## Pt7AlGe2 (#139)
MACE-MPA-0 (machine-learned potential) results
average volume per atom: 16 Å³/atom

## Sc6Bi2SbSe3 (#12)
HSE06 results
average volume per atom: 23 Å³/atom

## Ag2BiO3 (#7)
SevenNet-0 (machine-learned potential) results
average volume per atom: 16 Å³/atom
measured: volume = 14.99 Å³/atom (diffraction)

## Pb3MgZnSn3S8 (#8)
PBEsol results
average volume per atom: 22 Å³/atom